Computed values

Mg3Ag2Hg [P4/mmm] | r2SCAN+rVV10 | calculated energy band gap 0.00 eV
Tb6FeBi2 [P-62m], (0001) surface | r2SCAN | specific surface energy 1.07 J m⁻²
Rb2TiSi3O9 [P6_3/m] | HSE06 | calculated minimum direct band gap 5.10 eV
chalcopyrite AgGaSe2 | r2SCAN | calculated minimum direct band gap 0.84 eV; vs experiment: band gap = 1.8 eV (powder, optical band gap)
NiAuIn2 [P-3m1], (10-10) surface | the study of adsorption in HSE06 (starting from r2SCAN's structures) | energy of hydrogen adsorption with the Heyd–Scuseria–Ernzerhof (HSE06) functional -0.249 eV | CO adsorption energy (HSE06) -0.96 eV | HSE06 adsorption energy difference E_ads(H) − E_ads(CO) 0.71 eV
Sr2HfO4 [P4_2/ncm], Ho(Hf) | the study of a defect (r2SCAN, along one configuration coordinate) | FWHM of the defect emission band at 300 K 0.61 eV | Huang-Rhys factor of the defect 24.7
In2ThSe3 [P2_1/m] | HSE06 | calculated minimum direct band gap 1.55 eV | calculated energy gap including spin-orbit interaction 1.39 eV
RbScO2 [R-3m] | r2SCAN | G 65 GPa | Young's modulus (Y) 163 GPa
BaPt2Zn9 [I4_1/amd], (210) surface | r2SCAN | work function φ 3.61 eV
BaLa2Te3 [P-3m1] | r2SCAN+rVV10 | elongation of the Wulff shape 1.01 | flatness of the equilibrium crystal habit 1 | average surface energy of the equilibrium crystal shape 0.52 J m⁻² | formation energy of a 5 nm nanoparticle -1.741 eV per atom
Ga7AlRh8F48 [R-3] | r2SCAN0 | density ρ 5.09 g/cc | energy relative to competing phases 14 meV per atom
Al10Ge2O19 [Pm] | r2SCAN | high-frequency dielectric constant ε∞ (r2SCAN) 2.76
Zr5Hg3 [I4/mcm], (211) surface | r2SCAN | specific surface energy 1.60 J m⁻²
chalcocyanite (CuSO4), (011) surface | r2SCAN | H adsorption energy (r2SCAN) -1.02 eV
CaGd2BeO5 [Pna2_1] | r2SCAN | bulk modulus B 160 GPa
Zr4RhAg [P4/mmm] | r2SCAN | volume 20.4 Å³/atom
LiSc2Te3 [Immm] | r2SCAN | formation enthalpy -1.35 eV per atom
CaMn(CO3)2 [R-3] | r2SCAN | largest site-resolved magnetic moment 4.26 μB | magnetisation μ0M 0.00 T | energy of the lowest non-ferromagnetic order relative to the ferromagnetic state -4 meV per magnetic atom
SrMgP3O2N5 [P21/c] | HSE06 | calculated energy band gap 5.62 eV
ScNiB2 [Pnma], (001) surface | RPBE | energy of hydrogen adsorption with the revised Perdew–Burke–Ernzerhof (RPBE) functional -0.35 eV | energy of sulfur adsorption with the revised Perdew–Burke–Ernzerhof (RPBE) functional -2.222 eV | RPBE adsorption energy difference E_ads(H) − E_ads(S) 1.87 eV
FeSn2(CN)6 [P-3] | r2SCAN+rVV10, without spin-orbit coupling, over all directions | me* 2.19 m0
Ag2H3C6O4SCl [P2_1/c] | HSE06 | calculated minimum direct band gap 3.11 eV | calculated energy gap including spin-orbit interaction 3.10 eV
Na2MnO3 [C2/m] | HSE06 | calculated energy band gap 3.90 eV
MgTlAs [P4/nmm] | optB86b-vdW | formation enthalpy -0.35 eV per atom